Computed values

We ran PET-OMat-S (machine-learned potential) on rhombohedral MgCoO$_2$ (R3m) (remark: not the ground state) and found that its min. optical phonon freq. at Γ (imag. as negative) is 75.52 cm⁻¹.

We ran GGA-PBE on RuPt2NiSi4 (Pm) (remark: doubtful: it includes the strain energy of another functional's geometry) and found that its E$_f$ is -0.59 eV/atom.

When β-Mg$_3$As$_2$ is calculated with AM05, the average volume per atom is 21.1 Å3/atom. In experiments on Mg3As2 (Pn-3m), the volume is 22.70 Å³/atom (diffraction).

We ran HSE06 hybrid DFT on trigonal AlBN$_2$ (P$\bar{3}$m1) and found that its calculated direct gap E$_g$,dir is 3.481 eV.

When cubic GaSb (Pa$\bar{3}$) (at 2 GPa) is calculated with DFT-LDA, the average volume per atom is 24.6 Å3/atom.

When rhombohedral B$_2$NP (R3m) is calculated with MACE-MPA-0 (machine-learned potential), the second-order elastic constant C$_{44}$ is 125.6 GPa.

When MoReSe4 (P-6m2) is calculated with DFT-LDA (remark: doubtful: it includes the strain energy of another functional's geometry), the E$_f$ is -0.42 eV/atom.

We ran SevenNet-0 (machine-learned potential) on hexagonal Gd$_2$Au$_2$GaAs (P$\bar{6}$m2) and found that its K$_0$ is 91 GPa.

When Mg2ScGa3O8 (Cm) (+1.5% biaxial strain in the (001) plane) is calculated with GGA-PBE, the calculated direct gap E$_g$,dir is 2.432 eV.

We ran GGA-PBE on trigonal ScLuAl$_2$O$_6$ (P$\bar{3}$m1) and found that its harmonic mean of the directional hole effective masses is 1.133 m₀.

When tetragonal CdSn$_2$CuO$_4$ (P4mm) is calculated with optB88-vdW (remark: doubtful: it includes the strain energy of another functional's geometry), the E$_f$ is -1.04 eV/atom.

We ran PET-OMat-S (machine-learned potential) on tetragonal MoFeCuIn (P4mm) and found that its second-order elastic constant C$_{11}$ is 70.62 GPa, its second-order elastic constant C$_{12}$ is 98.88 GPa, its second-order elastic constant C$_{13}$ is 89.55 GPa, its second-order elastic constant C$_{33}$ is 124.3 GPa and its second-order elastic constant C$_{44}$ is 77.31 GPa.

We ran vdW-DF-C09 on orthorhombic AuAlTeSe (Pmm2) (at 6 GPa) and found that its calculated energy band gap is 0.00 eV.

When tetragonal Rb$_4$HCl$_3$ (P4/mmm) is calculated with PBEsol+D3, the K$_0$ is 16 GPa.

When Cs2Rb2Cl3Br (P4mm) is calculated with GGA-PBE, the K$_0$ is 15 GPa.

We ran WC on monoclinic Ag$_2$CO$_3$ (-2.4% uniaxial strain along [010], other dimensions held) and found that its energy difference ΔE with respect to the unstrained lattice is 3.963 meV atom⁻¹ and its tension-positive uniaxial stress is -4.440 GPa.